{"formula": "rock salt lithium chloride", "sg": "Fm-3m", "xc": "PBE0", "Debye temperature [K]": 419, "experimental value": "Debye temperature 422 K"}
{"formula": "bromargyrite (silver bromide)", "xc": "DFT-r2SCAN", "Debye temperature [K]": 144, "experimental value": "Debye temperature 140 K (calorimetric, fit at T near theta/2)"}
{"formula": "cubic Laves phase HfV2", "xc": "DFT-r2SCAN", "Debye temperature [K]": 255, "experimental value": "Debye temperature 187 K (Laves phase, calorimetric)"}
{"formula": "Ni2NbSn", "sg": "Fm-3m", "xc": "r2SCAN0", "Debye temperature [K]": 367, "experimental value": "Debye temperature 206 K (Heusler)"}
{"formula": "zinc-blende AlAs", "sg": "F-43m", "xc": "r2SCAN0", "Debye temperature [K]": 417, "experimental value": "Debye temperature 417 K (sphalerite)"}
{"formula": "hcp rhenium", "sg": "P63/mmc", "xc": "PBE0", "Debye temperature [K]": 417, "experimental value": "Debye temperature 430 K (hcp)"}
{"formula": "normal spinel magnesium aluminate", "xc": "r2SCANh", "Debye temperature [K]": 866, "experimental value": "Debye temperature 862 K (300 K, from elastic constants)"}
{"formula": "LaTi2Al20", "sg": "Fd-3m", "xc": "HSEsol", "Debye temperature [K]": 594}
{"formula": "LaCoGe3", "sg": "I4mm", "xc": "HSE06+D3", "Debye temperature [K]": 391}
{"formula": "PdIn", "sg": "Pm-3m", "xc": "PBE0", "Debye temperature [K]": 246}
{"formula": "A15 V3Ir", "sg": "Pm-3n", "xc": "r2SCAN0", "Debye temperature [K]": 546, "experimental value": "Debye temperature 445 K (calorimetric, specific heat)"}
{"formula": "alpha-zirconium", "xc": "HSE06+D3", "Debye temperature [K]": 331, "experimental value": "Debye temperature 291 K (low-temperature value)"}
{"formula": "L12 Cu3Au", "sg": "Pm-3m", "xc": "HSE06+D3", "Debye temperature [K]": 304, "experimental value": "Debye temperature 285 K (calorimetric, low-temperature limit)"}
{"formula": "Os", "sg": "P63/mmc", "xc": "HSEsol", "Debye temperature [K]": 511, "experimental value": "Debye temperature 467 K (compiled low-temperature limit)"}
{"formula": "tetradymite-type Sb2Te2Se", "sg": "R-3m", "xc": "PBE0", "Debye temperature [K]": 140}
{"formula": "K", "sg": "Im-3m", "xc": "DFT-HSE06", "Debye temperature [K]": 96.7, "experimental value": "Debye temperature 100 K (approximate value)"}
{"formula": "bixbyite yttrium oxide", "xc": "r2SCAN0", "Debye temperature [K]": 504, "experimental value": "Debye temperature 465 K (cubic, single crystal)"}
{"formula": "pyrite-type platinum diantimonide", "sg": "Pa-3", "xc": "B3LYP", "Debye temperature [K]": 282, "experimental value": "Debye temperature 325 K (single crystal, 300 K, calorimetric, approximate, n-type, n = 2.26e18 cm-3 at 77 K, heat capacity)"}
{"formula": "molybdenum borocarbide", "sg": "Cmcm", "xc": "r2SCANh", "Debye temperature [K]": 742, "experimental value": "Debye temperature 529 K (orthorhombic, polycrystal, calorimetric, computed per mole of Mo atoms, not per all atoms)"}
{"formula": "rock-salt HfN", "sg": "Fm-3m", "xc": "HSE06+D3", "Debye temperature [K]": 530, "experimental value": "Debye temperature 291 K (NaCl type, 298 K, diffraction, X-ray Debye-Waller factors)"}
{"formula": "LuNiC2", "sg": "Amm2", "xc": "HSE06+D3", "Debye temperature [K]": 532, "experimental value": "LuNiC2 (monoclinic CDW superstructure, Cm): Debye temperature 500 K (single crystal, calorimetric, low temperature specific heat)"}
{"formula": "Nb2CAs MAX phase", "xc": "DFT-HSE06", "Debye temperature [K]": 580, "experimental value": "Debye temperature 520 K (211 MAX phase, calorimetric)"}
{"formula": "LaV2Al20", "sg": "Fd-3m", "xc": "B3LYP", "Debye temperature [K]": 508, "experimental value": "Debye temperature 510 K (calorimetric, approximate value, specific heat)"}
{"formula": "PtHg2", "sg": "P4/mmm", "xc": "HSE06+D3", "Debye temperature [K]": 189, "experimental value": "Debye temperature 167 K (tetragonal, 199Hg Mössbauer recoil-free fraction)"}